Calculated properties

Formula & Space group & System & Theory & Remark & Result & measured \\
\hline
hexagonal TaWSe2Te2 & P-6m2 & - & optB88-vdW & - & mean atomic volume 24.9 Å³ per atom & - \\
α-cristobalite-like carbon dioxide & - & - & PBEsol+D3 & - & theoretical band gap 6.30 eV & - \\
trigonal SnSeTe & P3m1 & - & PBE+D3(BJ) & - & unit-cell parameter a 4.116 Å; cell length c 5.548 Å; calculated density 6.635 g cm⁻³; ⟨dNN⟩ 2.891 Å; distance from tellurium to the closest atom in its first coordination shell 2.970 Å; longest Te–X distance (X = first-shell neighbor) 3.232 Å & - \\
monoclinic Nb5O12 & C2 & - & MACE-MPA-0 (machine-learned potential) & doubtful: it relaxed to a cell whose proportions differ from the given one's by over 8%; without LO-TO splitting & maximum zone-center phonon frequency (no LO-TO splitting) 798 cm-1 & - \\
hexagonal Ti2SiPb & P-6m2 & -0.5% biaxial strain in the (0001) plane & r2SCAN+rVV10 & - & theoretical band gap 0.00 eV & - \\
hexagonal Hg2SSe & P63mc & - & Stillinger-Weber (force field) & - & bulk modulus B 59 GPa & - \\
trigonal SiGe & P3m1 & +1.5% biaxial strain in the (0001) plane & PBEsol & - & lattice strain perpendicular to the (0001) planes -0.606 % & - \\
rhombohedral HfTi2V2N5 & R3m & on the lattice of HfTi2Nb2N5 & PBE & - & ⟨dNN⟩ 2.179 Å; average distance from the V site to its 6 nearest neighbors 2.159 Å & - \\
orthorhombic CoNiSi2 & Pmm2 & - & TPSS & - & magnetic moment 0.09 Bohr magnetons per atom & - \\
hexagonal In2GaAlS6 & P-6m2 & - & PBEsol & - & mean atomic volume 20.7 Å³ per atom & - \\
rhombohedral SrCd4S5 & R-3m & - & PET-OMAD-S (machine-learned potential) & - & mean atomic volume 20.9 Å³ per atom & - \\
orthorhombic InGa3Sb2As2 & Amm2 & - & LDA & - & ΔEf -0.15 eV per atom & - \\
rhombohedral CdZn4S5 & R3m & - & PET-OMat-S (machine-learned potential) & - & Hill shear modulus 29.11 GPa; Young's modulus (Voigt–Reuss–Hill average) 75.96 GPa; VRH Poisson's ratio 0.305; polycrystalline longitudinal sound velocity 4.992 km s⁻¹; vt (polycrystal) 2.645 km s⁻¹; θD from the mean sound velocity 317.4 K & - \\
monoclinic Bi2Sb4Se2Te7 & C2/m & - & PET-MAD-S 1.6+D3(BJ) (machine-learned potential) & - & mean atomic volume 32.3 Å³ per atom & - \\
tetragonal NbMoRu6 & P4/mmm & +2% biaxial strain in the (001) plane & r2SCAN & - & N(E) within ~0.2 eV of EF 1.020 states/eV per atom; strain energy 13.98 meV per atom; avg. in-plane stress (+ = tension) 7.430 GPa & - \\
tetragonal Cd3SnTe4 & P4/mmm & - & LDA (VWN) & - & N(E) within ~0.2 eV of EF 0.308 states/eV per atom & - \\
orthorhombic CoCuGe2 & Pmn21 & - & PBEsol & doubtful: it includes the strain energy of another functional's geometry & ΔEf -0.10 eV per atom & - \\
cerium tritelluride & - & 2D form, -1% biaxial strain in its plane & PBE & - & theoretical band gap 0.00 eV & - \\
NaFeMnO4 & Imma & - & PBE & - & longest Na–X distance (X = first-shell neighbor) 2.175 Å & - \\
trigonal TiZrS4 & P-3m1 & -1.2% biaxial strain in the (0001) plane & PBE+D3(BJ) & - & theoretical band gap 0.00 eV & - \\
NiHfO3 & R3c & - & HSE06 & - & theoretical band gap 5.20 eV & - \\
orthorhombic HfZrAs4 & Pmn21 & -1.5% biaxial strain in the (100) plane & LDA & - & mean atomic volume 17.8 Å³ per atom & - \\
tetragonal TiAlN2 & P-4m2 & - & SevenNet-l3i5 (machine-learned potential) & - & frequency of the lowest Γ-point optical mode (negative values denote imaginary frequencies) 249.0 cm-1 & - \\
monoclinic WMoSe2Te2 & Pm & +2% uniaxial strain along [100], other dimensions held & LDA & - & theoretical band gap 0.00 eV & - \\
hexagonal indium monotelluride & P63/mmc & - & LDA & - & theoretical band gap 0.20 eV & InTe (P63/mmc): band gap = 1.8 eV (film, 2 layers, scanning tunnelling spectroscopy) \\
trigonal ScIn3O6 & P-3m1 & -1.6% uniaxial strain along [11-20] & PBE & - & unit-cell parameter a 3.555 Å; cell length c 12.59 Å; calculated density 5.925 g cm⁻³; ⟨dNN⟩ 2.138 Å; distance from oxygen to the closest atom in its first coordination shell 2.040 Å; longest O–X distance (X = first-shell neighbor) 2.303 Å & - \\
hexagonal Si3C2Ge & P63mc & - & PET-OMat-S (machine-learned potential) & - & bulk modulus B 136 GPa & - \\
HgTe & F-43m & +2.4% uniaxial strain along [001] & revPBE+D3(BJ) & without LO-TO splitting & maximum zone-center phonon frequency (no LO-TO splitting) 117 cm-1 & HgTe (zinc blende, F-43m): highest zone-centre phonon = 116 cm⁻¹ (film, 1.5 K, resonant Raman scattering) \\
rhombohedral Mg6ZnS7 & R-3m & +2% uniaxial strain along [0001] & PBEsol & - & hole effective mass mh* harmonically averaged over directions 0.956 m_0; strain energy 2.782 meV per atom; σ (uniaxial, tension positive) 2.682 GPa & - \\
GeBi3SbTe7 & P3m1 & -2.25% biaxial strain in the (0001) plane & rVV10 & doubtful & me* 0.11 m_0 & - \\
tetragonal Zn4ZrSb2As2 & P4/mmm & +1.5% biaxial strain in the (001) plane & r2SCAN & doubtful & strain energy 3.267 meV per atom & - \\
SnSb2Te4 & - & 2D form, -0.8% biaxial strain in its plane & PET-OMat-S (machine-learned potential) & without LO-TO splitting & maximum zone-center phonon frequency (no LO-TO splitting) 165 cm-1 & - \\